1. Al₅C₃N (#194): DFT (r2SCAN) atomic volume 11.1 Å³/atom; vs experimental value: Al5C3N (P63mc): volume 11.22 Å³/atom (diffraction)